Simulation summary

LiAgCl2 (Pmn21) / HSE06@PBE / calculated smallest direct gap: 3.857 eV
germanium selenide (GeSe), nanosheet / HSE06@PBE / calculated smallest direct gap: 1.525 eV
trigonal ordered Ge0.75Si0.25 (P-3m1, No. 164) / DFT-LDA (remark: doubtful: the gap is so narrow that the bands may be crossed or inverted) / calculated smallest direct gap: 0.123 eV
β-copper gallium oxide / DFT-LDA / calculated smallest direct gap: 0.161 eV [experiment: optical gap 1.47 eV (at an unstated temperature, by diffuse reflectance, on a powder)]